Calculations on Na2HgI4 in P-42m, tetragonal with DFT (PBEsol) yield an elastic stiffness coefficient c44 of 0.32 GPa.
With DFT (PBEsol), we obtain for LaCuSb2 in P4/nmm, tetragonal an elastic stiffness coefficient c44 of 36.03 GPa, a Hill-averaged Poisson ratio of 0.296, a v_L (polycrystal) of 3.957 km/s, a polycrystalline transverse sound velocity of 2.129 km/s and an elastic Debye temperature θ_D of 245.3 K. As measured, LaCuSb2 (P4/nmm) has a Debye temperature of 231 K (with a measured composition of LaCu₀.₉₇Sb₂, from the low-temperature heat capacity, on a single crystal).